DFT results

Crystal, Space group, Case, Functional, Remark, Volume [Å³ per atom], experiment
Au5Zn3, P4/mmm, -, r2SCAN+D3(BJ)+SOC, -, 15.7, -
rhombohedral As1 B3 N2, R32, -2.25% equibiaxial strain in (0001), GFN1-xTB (tight binding), doubtful: it relaxed to a cell whose proportions differ from the given one's by over 8%, 11.7, -
MgMnO2, P21/m, -, rigid-ion Morse (force field), -, 10.2, -
cubic Ca1 H6 Ru1 Sr1, F-43m, -, r²SCAN, -, 11.3, -
cubic As1 Cu3 S4, P-43m, +1% equibiaxial strain in (111), BEEF-vdW, -, 19.5, unstrained As1 Cu3 S4 (Pmn21): volume = 18.27 Å³/atom (diffraction)
monoclinic ordered Y3Sc0.5Al0.5N4, P2/m, -, MACE-MPA-0 (machine-learned potential), -, 13.6, -
monoclinic B3 F1 Mg5 O9, Cm, -, SevenNet-l3i5+D3(BJ) (machine-learned potential), -, 9.8, -
rhombohedral Ag1 Co3 Nb1 Ni1, R3m, P = 6 GPa, PET-OMat-S (machine-learned potential), -, 12.4, -